crystal  space group  theory  computed electronic band gap [eV]  experimental value
delafossite AgAlO2  R-3m  HSE06  2.8  band gap = 3.2 eV (3-layer polytype, powder, diffuse reflectance)